PBEsol run on Ti3Ir3Al2 (space group P4/mmm, no. 123) finished: bulk modulus = 197 GPa
r2SCAN run on Ca3AsP2 (space group P-62m, no. 189) finished: bulk modulus = 54 GPa
r2SCAN run on TlScS2 (space group P6_3/mmc, no. 194) finished: bulk modulus = 56 GPa
r²SCAN+U run on Ni2Ge3O8 (space group P2_1/c, no. 14) finished: bulk modulus = 120 GPa
r2SCAN run on Ca2In (space group Pnma) finished: bulk modulus = 30 GPa
r²SCAN+rVV10 run on Na3BS3 (space group C2/c) finished: bulk modulus = 25 GPa
r²SCAN+rVV10 run on ordered Mg0.5Cd0.5Te0.75Se0.25 (space group C2, no. 5) finished: bulk modulus = 43 GPa
r²SCAN+D4 run on C15H14ON2 (space group P-1) finished: bulk modulus = 12 GPa
r²SCAN+U run on Y3VO6 (space group R-3, no. 148) finished: bulk modulus = 159 GPa
r2SCAN run on ErCoB (space group Pnma) finished: bulk modulus = 108 GPa
r2SCAN run on HfZrCo4B4 (space group P4/mmm) finished: bulk modulus = 252 GPa
r2SCAN run on cubic potassium antimonide finished: bulk modulus = 15 GPa
r2SCAN run on Tl2Sr2O5 (space group Cmc2_1, no. 36) finished: bulk modulus = 90 GPa
r2SCAN run on Tb2C2Te (space group C2/c) finished: bulk modulus = 80 GPa
r²SCAN+U run on MnSiF6 (space group R-3) finished: bulk modulus = 27 GPa
r²SCAN+rVV10 run on Sc4GeSe3 (space group I4/mmm, no. 139) finished: bulk modulus = 88 GPa
r2SCAN run on CaBe2P2 (space group P-3m1, no. 164) finished: bulk modulus = 85 GPa
r2SCAN run on Be4SbO7 (space group F-43m) finished: bulk modulus = 194 GPa
r2SCAN run on Ca3Ag3Al8 (space group Immm, no. 71) finished: bulk modulus = 68 GPa
r2SCAN run on Ti3ZnC2 MAX phase finished: bulk modulus = 155 GPa
r2SCAN run on HfVGe (space group I4/mmm, no. 139) finished: bulk modulus = 142 GPa
r²SCAN+U run on CdFe(SO4)2 (space group C2/m) finished: bulk modulus = 69 GPa
PBEsol run on AlB2-type tantalum diboride finished: bulk modulus = 320 GPa; vs expt.: bulk modulus 336.3 GPa (AlB2-type hexagonal, powder, equation of state from high-pressure X-ray diffraction)
PBEsol run on Fe3Co4Ga (space group P4/mmm, no. 123) finished: bulk modulus = 212 GPa